Calculated properties

When GaAs (F-43m) is measured, the band gap is 1.42 eV (sphalerite, 298 K).
Task: estimate the r²SCAN-L result for GaAs (gallium arsenide).
Answer: calculated band gap 0.65 eV

As measured, CdFe2O4 (alloy, Fd-3m) has a smallest direct gap of 2.1 eV (film, 130 nm, optical absorption).
Task: estimate the mBJ result for spinel CdFe2O4 (#227) (geometry optimized at the r²SCAN+U level).
Answer: calculated least direct gap 2.49 eV

Task: estimate the vdW-DF3-opt2 result for Ni31Si12 (nickel silicide) (#150).
Answer: bulk modulus 209 GPa

Q: What does r²SCANh give for dolerophanite (Cu2O(SO4))?
A: The calculated least direct gap is 2.65 eV.

Experiment gives Cs2SO4 (Pnma) a = 8.218, b = 6.244, c = 10.916 Å (diffraction, on the paper's own axes).
Q: What does rev-vdW-DF2 give for Cs2SO4 (#62)?
A: The lattice constant a is 8.229 Å, the lattice constant b is 6.233 Å and the lattice constant c is 10.912 Å.

Q: What does B3LYP give for Tl2Hg3Te4 (C2/c) (remark: it relaxed far from the starting structure)?
A: The lattice constant a is 13.992 Å, the lattice constant b is 7.419 Å, the lattice constant c is 16.518 Å and the cell angle β is 109.23 degrees.

When LaSi2 (I41/amd) is measured, a = 4.272, c = 13.72 Å (ThSi2 type).
Q: What does r²SCAN+D4 give for α-ThSi2-type LaSi2?
A: The lattice constant a is 4.359 Å and the lattice constant c is 13.650 Å.

Q: What does optB86b-vdW give for CuH (copper hydride) (#186)?
A: The isotropic shear modulus is 33.0 GPa, the isotropic Young's modulus is 90.1 GPa, the isotropic Poisson's ratio is 0.367, the elastic constant C11 is 157 GPa, the elastic constant C12 is 92.7 GPa and the elastic constant C13 is 89.9 GPa.

Experimentally, Cr2AlC (P63/mmc) has a shear modulus of 116 GPa (211 MAX phase), a Young's modulus of 245 GPa (polycrystal, ultrasonic speeds of sound) and a Poisson's ratio of 0.2.
Q: What does LAK give for Cr2AlC MAX phase (P63/mmc)?
A: The isotropic shear modulus is 117 GPa, the isotropic Young's modulus is 272 GPa, the isotropic Poisson's ratio is 0.161, the elastic constant C11 is 285 GPa, the elastic constant C12 is 45.6 GPa and the elastic constant C13 is 61.4 GPa.

Task: estimate the RPBE result for V2GeC MAX phase (remark: without LO-TO splitting).
Answer: highest zone-center phonon 660 cm⁻¹

Q: What does r²SCAN+U give for Cu3CdTi4O12 (copper cadmium titanium oxide) (#204) (remark: in its own antiferromagnetic order)?
A: The magnetic moment is 0.00 μB per atom.

In the lab, Cs2CdGe3Se8 (P212121) shows a band gap of 2.49 eV (orthorhombic).
Q: What does G₀W₀@r²SCAN give for Cs2CdGe3Se8 (P212121) (on the r2SCAN+rVV10 structure)?
A: The calculated band gap is 2.90 eV.

Task: estimate the vdW-DF-cx result for B6P (#166).
Answer: volume 8.8 Å³ per atom

Measurements on Li2BeF4 (R-3) find a volume of 10.82 Å³/atom (diffraction).
Task: estimate the DFT-LDA result for Li2BeF4 (lithium beryllium fluoride) (#148).
Answer: volume 10.1 Å³ per atom

Q: What does DFT-LDA give for LiSrAl3N4 (P-1)?
A: The formation energy is -1.46 eV per atom.

When Sc3CrO6 (R-3) is measured, a = 8.82, c = 10.22 Å.
Task: estimate the r2SCAN meta-GGA result for Sc3CrO6 (R-3).
Answer: lattice constant a 8.771 Å and lattice constant c 10.213 Å

Experiment gives GaN (P63mc) a highest zone-centre phonon of 692 cm⁻¹ (300 K, inelastic x-ray scattering).
Task: estimate the r²SCAN+rVV10 result for GaN (gallium nitride) (remark: without LO-TO splitting).
Answer: highest zone-center phonon 701 cm⁻¹

Experimentally, NaNO2 (Imm2) has a bulk modulus of 21.9 GPa (single crystal, diamond-anvil single-crystal XRD).
Task: estimate the vdW-DF2 result for ferroelectric NaNO2.
Answer: bulk modulus 30 GPa

When KIO4 (I41/a) is measured, the static permittivity is 5.09 (scheelite structure, polycrystal, 298 K).
Q: What does DFT (PBEsol) give for scheelite-type KIO4?
A: The static dielectric constant is 6.5.

When YMg (Pm-3m) is measured, the formation enthalpy is -25.2 kJ/mol, or -0.1306 eV/atom (powder).
Q: What does vdW-DF-cx give for B2 YMg?
A: The formation energy is -0.10 eV per atom.

As measured, Ta2AlC (P63/mmc) has a shear modulus of 121 GPa (211 MAX phase), a Young's modulus of 292 GPa (polycrystal, experiment) and a Poisson's ratio of 0.2 (211 MAX phase).
Task: estimate the r²SCANh result for Ta2AlC MAX phase (P63/mmc).
Answer: isotropic shear modulus 127 GPa, isotropic Young's modulus 317 GPa, isotropic Poisson's ratio 0.247, elastic constant C11 352 GPa, elastic constant C12 142 GPa and elastic constant C13 134 GPa

Task: estimate the r2SCAN meta-GGA result for B20 CrSi.
Answer: spin moment of Cr 2.05 μB

Experiment gives Fe2Mo3O8 (P63mc) a volume of 11.16 Å³/atom (diffraction).
Task: estimate the r²SCANh result for kamiokite (Fe2Mo3O8).
Answer: volume 11.1 Å³ per atom

Task: estimate the B3LYP result for K2AgVS4 (potassium silver vanadium sulfide) (#70) (geometry optimized at the r²SCAN+rVV10 level).
Answer: calculated band gap 2.69 eV